At the r²SCAN+SOC level, LiFeF6 in P312 shows a largest atomic spin magnetic moment of 2.449 μ_B and a largest orbital moment magnitude on any atom of 0.003 μ_B. According to DFT-HSE06, CuSbSr in P$\bar{6}$m2, hexagonal (remark: doubtful: it includes the strain energy of another functional's geometry) has an E$_{f}$ of -0.81 eV/atom. According to rev-vdW-DF2, La2RhPtGa6 in Amm2 (remark: doubtful: it includes the strain energy of another functional's geometry) has an E$_{f}$ of -0.75 eV/atom. In experiments on MgTe (P63mc) at ambient pressure, the volume is 32.42 Å³/atom (diffraction). At the DFT (LDA) level, MgTe in R3m, rhombohedral (at 2 GPa) shows a mean atomic volume of 30.8 Å^3/atom. At the DFT-PBEsol level, Al3BN4 in P-43m (+1% biaxial strain in the (110) plane) shows a strain energy of 2.947 meV/atom and a ⟨σ$_{∥}$⟩ (tension positive) of 5.057 GPa. At the DFT-r2SCAN level, F$_{3}$K$_{3}$MoO$_{3}$ in R3, rhombohedral (remark: without LO-TO splitting) shows a maximum zone-center phonon frequency (no LO-TO splitting) of 908 cm^-1. At the r²SCAN+D3(BJ) level, ordered Cs$_{0.5}$K$_{0.5}$Ga$_{0.5}$In$_{0.5}$Cl$_{3}$ in R3, rhombohedral shows an average high-frequency dielectric constant of 3.534 and a static refractive index n(0) averaged over directions of 1.880. At the TASK level, Sr4MgCdP2As2 in Pm shows a m$_{h}$* (harmonic average over directions) of 0.460 m_0.